DFT results

Ca2Ni2Ge, (100) film, about 9 Å thick (on the ordered crystal's own axes), with Sr for the outermost Ca
functional: HSE03
calculated electronic band gap: 0.00 eV

(11-20) trigonal K2PdNiH6 surface in P-3m1, 8.4 Å thick
functional: r2SCAN
density of states within about 0.2 eV of the Fermi energy: 0.050 states/eV per atom

triclinic ZnIn3AsSe4 in P1, neutral Ar_{i} defect, 36 atoms per supercell, pure elements as reference
functional: r2SCAN
E_form: 2.41 eV

trigonal Rb5KAsBi in P3m1
functional: MN12-SX
calculated electronic band gap: 0.19 eV

Co2Pt3Ni4 in C2/m, (100) surface, 10.4 Å film
functional: PBEsol
magnetization M: 0.88 Bohr magnetons per atom

monoclinic IrGe2 in C2/m, neutral V_{Ge} defect (site 2 of 3), in the germanium-rich limit, using a cell of 36 atoms
functional: rev-vdW-DF2
remark: doubtful: it includes the strain energy of another functional's geometry
E_form: 1.85 eV

Ca2Cu4PtGe3 in P-4m2, neutral Pt-on-Ge antisite (4-fold site), 30-atom cell
functional: PBEsol
density of states within about 0.4 eV of the Fermi energy: 0.408 states/eV per atom

Al2O3 in Cmc21
functional: HSE06
calculated electronic band gap: 6.07 eV
experimental value: Al2O3 (phase not stated): band gap 8.7 eV (approximate value)

(100) tetragonal YRh2Ga2 surface in P4/nmm, 6.3 Å thick
functional: r²SCAN+SOC
remark: doubtful: it includes the strain energy of another functional's geometry
surface energy γ: 1.52 J/m²

trigonal ordered Hf0.6Zr0.4S1.6Te0.4 in P-3m1, neutral Zr_{Hf} defect (site 2 of 2), 45 atoms per supercell, pure elements as reference
functional: optB88-vdW
remark: doubtful: it includes the strain energy of another functional's geometry
E_form: 0.17 eV

trigonal Pt3TeS2Se3 in P3m1, neutral Se_{i} defect, 36 atoms per supercell, pure elements as reference
functional: r²SCAN+D3(BJ)
E_form: 1.88 eV

tetragonal Ta2FeB2 in P4/mbm
functional: r2SCAN
a-axis lattice constant: 5.900 Å
unit-cell parameter c: 3.231 Å
experimental value: a = 5.862, c = 3.276 Å (powder X-ray diffraction refinement)